Simulation summary

ordered In₀.₅Ga₀.₅N (#160), +3.6% shear deformation between [112̄0] and [11̄00] | DFT-PBEsol | strain energy 4.375 meV per atom | stress in shear 2.907 GPa
ordered Hf₀.₂Ti₀.₈N (#139) | SevenNet-0 (machine-learned potential) | modulus of rigidity (Hill average) 129.2 GPa | Young's modulus (Voigt–Reuss–Hill average) 338.6 GPa | second-order elastic constant C11 476.8 GPa | second-order elastic constant C12 304.2 GPa | second-order elastic constant C13 134.4 GPa | second-order elastic constant C33 575.6 GPa; vs measured: Hf0.2Ti0.8N (alloy, Fm-3m): Young's modulus = 447 GPa (film, Berkovich nanoindentation)
ordered Mg₀.₂₅Cd₀.₂₅Zn₀.₅O (#160) | SCAN | CBM effective mass 0.20 m₀
rutile titanium dioxide | DFT (LDA) | calculated E_g 1.79 eV; vs measured: band gap = 2.9 eV (rutile, indirect)